Calculated properties

Crystal; Symmetry; System; Method; Remark; top zone-centre optical mode [cm-1]; experimental value
CO2 phase III; -; +2.25% biaxial strain parallel to (010), zero out-of-plane strain; PET-MAD-S 1.6+D3(BJ) (machine-learned potential); without LO-TO splitting; 2301; CO2 (alpha-CO2 (cubic), Pa-3): highest zone-centre phonon = 2344 cm⁻¹ (film, 65 K, infrared transmission spectroscopy)
trigonal Nb2Au4Cd3; P-3m1; -; PBEsol; without LO-TO splitting; 162; -